Calculated properties

[GGA-PBEsol] C1 Hf1 N2 Ti2 (I4/mmm, #139), uniaxially strained by -3% along [001]: cell volume per atom = 10.2 A^3/atom
[SevenNet-0 (machine-learned potential)] Fe3 Ge1 Zr2 (P63/mmc, #194), uniaxially strained by +2% along [0001]: cell volume per atom = 15.1 A^3/atom
[r²SCAN] BST50 (BaSrTi2O6) (P4/mmm, #123), -1.5% equibiaxial strain in (110): cell volume per atom = 12.1 A^3/atom
[PET-OMat-S (machine-learned potential)] Fe2 Ni3 Ru3 (Pmmm, #47), uniaxially strained by +1.2% along [010]: cell volume per atom = 12.2 A^3/atom
[r²SCAN] C40 NbSi2 (P6422): cell volume per atom = 14.5 A^3/atom [lab value: volume 14.60 Å³/atom (diffraction)]
[GGA-PBEsol] C1 Mo1 N2 Ta2 (Amm2, #38): cell volume per atom = 11.2 A^3/atom
[SevenNet-l3i5 (machine-learned potential)] As2 Ga1 In3 N2 (R3m, #160): cell volume per atom = 20.6 A^3/atom
[PBE+D3(BJ)] Hf1 O4 W1 (P-6m2, #187): cell volume per atom = 12.4 A^3/atom
[GGA-PBEsol] ordered PdGe0.5Si0.5 (Pmn21, #31), -1% equibiaxial strain in (100): cell volume per atom = 15.2 A^3/atom
[GGA-PBEsol] GaZr (P-6m2): cell volume per atom = 19.2 A^3/atom [lab value: GaZr (I41/amd): volume 19.20 Å³/atom (diffraction)]
[GGA-PBEsol] InAlBi2 (P3m1): cell volume per atom = 34.9 A^3/atom
[PET-OMat-S (machine-learned potential)] As2 Ga2 In2 P1 Sb1 (Pmm2, #25), uniaxially strained by -1.6% along [001]: cell volume per atom = 27.2 A^3/atom
[EAM (force field)] Fe1 Ni6 Pd1 (P4/mmm, #123), +1.5% equibiaxial strain in (001): cell volume per atom = 11.6 A^3/atom
[GGA-PBEsol] Pb5Si3 (P3m1), at 2 GPa: cell volume per atom = 27.1 A^3/atom
[GGA-PBE] S2 Ta3 (Aem2, #39), +3% equibiaxial strain in (100): cell volume per atom = 19.3 A^3/atom [lab value: unstrained S2 Ta3 (Aem2): volume 18.05 Å³/atom (diffraction)]
[rev-vdW-DF2] Ge3 O6 S1 (P21/m, #11): cell volume per atom = 14.0 A^3/atom
[r²SCAN] Cl1 Cu2 Li2 N1 (Immm, #71), +1.5% equibiaxial strain in (010): cell volume per atom = 16.4 A^3/atom
[EAM (force field)] Fe3Pt5 (Pm): cell volume per atom = 13.4 A^3/atom
[GFN1-xTB (tight binding)] ordered Ge0.2Si0.8C (I-4, #82): cell volume per atom = 11.5 A^3/atom
[LDA] TiAl2 (Fm-3m): cell volume per atom = 19.2 A^3/atom [lab value: TiAl2 (Cmmm): volume 16.09 Å³/atom (diffraction)]
[GGA-PBEsol] CuGaI4 (I-4): cell volume per atom = 35.5 A^3/atom [lab value: volume 35.91 Å³/atom (diffraction)]
[GGA-PBE] yavapaiite-type BaSnP2O8, uniaxially strained by +0.8% along [001]: cell volume per atom = 15.0 A^3/atom [lab value: unstrained BaSnP2O8 (C2/m): volume 14.13 Å³/atom (293 K, diffraction)]
[GGA-PBE] ordered Ga0.5Al0.5Sb (Cm, #8): cell volume per atom = 23.9 A^3/atom
[rigid-ion Morse (force field)] Ba2 O6 Sn1 Ti1 (P4/mmm, #123), under 2.5 GPa: cell volume per atom = 13.2 A^3/atom
[LDA] ordered AlP0.5As0.5 (R3m, #160): cell volume per atom = 21.2 A^3/atom
[r2SCAN+D3(BJ)] Au8 S3 Se4 Te1 (P3m1, #156): cell volume per atom = 23.9 A^3/atom
[GGA-PBEsol] FeB-type TiSi (Pnma), +1% biaxial strain in the (100) plane: cell volume per atom = 14.7 A^3/atom
[GGA-PBE] Sr2HfTiO6 (P4/mmm), at 12 GPa: cell volume per atom = 12.4 A^3/atom
[GGA-PBEsol] O6 Sr2 Ti1 Zr1 (Pmm2, #25) (remark: doubtful): cell volume per atom = 13.1 A^3/atom
[GGA-PBEsol] CaZnO2 (P3m1), -1% biaxial strain in the (0001) plane: cell volume per atom = 11.4 A^3/atom
[GGA-PBE] As1 Bi1 Li6 (P4/mmm, #123): cell volume per atom = 16.7 A^3/atom
[PET-OMat-S (machine-learned potential)] Pd1 Si6 Sr2 Zn1 (Cm, #8): cell volume per atom = 19.2 A^3/atom